{"compound": "Cu2ScGaO4", "space_group": "P-3m1", "method": "PBE", "remark": "without LO-TO splitting", "highest zone-center phonon [cm-1]": 713}
{"compound": "ordered ZnS0.5Se0.5", "space_group": "R3m, no. 160", "system": "external pressure of 3 GPa", "method": "PBE", "computed band gap [eV]": 1.67}
{"compound": "ScGaAl2P4", "space_group": "P4/mmm, no. 123", "system": "(001)-plane biaxial strain: +1%", "method": "MS2", "density of states within about 0.2 eV of the Fermi level [states/eV per atom]": 0.265}
{"compound": "ZnGeN2", "space_group": "R-3m", "method": "GW (G0W0@PBEsol)", "computed band gap [eV]": 1.72, "experimental value": "ZnGeN2 (orthorhombic, Pna21): band gap = 3.3 eV"}
{"compound": "AgSn", "space_group": "P-6m2, no. 187", "method": "PBEsol", "remark": "without LO-TO splitting", "highest zone-center phonon [cm-1]": 138}
{"compound": "HfZrSiGeTe8", "system": "2D form, with the lattice vectors of HfTiSiGeTe8", "method": "PBEsol", "electron affinity [eV]": 3.93}
{"compound": "In2GaAlN4", "space_group": "Pm, no. 6", "method": "PBE", "computed smallest direct gap [eV]": 0.809}
{"compound": "HfMoN2", "space_group": "P-3m1, no. 164", "system": "(0001)-plane biaxial strain: +1%", "method": "LDA", "volume [Å³/atom]": 10.6}
{"compound": "BaTiO3", "space_group": "Amm2", "system": "+1.5% uniaxial strain along [100]", "method": "GW (G0W0@PBE)", "computed smallest direct gap [eV]": 4.191, "experimental value": "unstrained BaTiO3 (P4mm): smallest direct gap = 3.05 eV (298 K, optical absorption)"}
{"compound": "TaNbS2Se2", "system": "2D form, under an in-plane biaxial strain of +0.8%", "method": "PBE", "work function [eV]": 4.94}
{"compound": "potassium niobate", "space_group": "R-3, no. 148", "method": "PET-OMAD-S (machine-learned potential)", "volume [Å³/atom]": 15.0, "experimental value": "KNbO3 (P4mm): volume = 12.98 Å³/atom (diffraction)"}
{"compound": "Sr2MgIrO6", "space_group": "Fm-3m, no. 225", "method": "MACE-MPA-0 (machine-learned potential)", "volume [Å³/atom]": 12.7}